Simulation summary

Task: estimate the HSE06 result for the (11-20) surface plane of Pb2SeTe (space group R-3m, no. 166) (4.4 Å film).
Answer: calculated band gap 1.86 eV
In the lab, bulk PbSe0.5Te0.5 (alloy, Fm-3m) shows a band gap of 0.3 eV (300 K, optical gap).

Task: estimate the PBE result for a neutral C vacancy (site 2 of 2) in Nb4C3 (space group R-3m) (28-atom cell).
Answer: DOS near E_F (about ±0.4 eV) 0.451 states/eV per atom

Task: estimate the PBE result for Al substituting for Zn in Be4PdZn (space group F-43m) (1 in 4).
Answer: unit-cell edge length a 6.191 Å, mean dopant–neighbour distance over the 16 closest atoms 2.591 Å and change in cell volume per atom 0.224 %

Task: estimate the PBE+D3(BJ) result for a two-dimensional (2D) nanosheet of HfVSe4 (space group P2/m, no. 10) (2 layers).
Answer: cleaving energy 0.55 J m⁻²